DFT results

Ruddlesden-Popper MnSr2O4 | DFT-PBEsol (remark: not the ground state) | average volume per atom 13 Å^3/atom [lab value: volume 12.80 Å³/atom (diffraction)]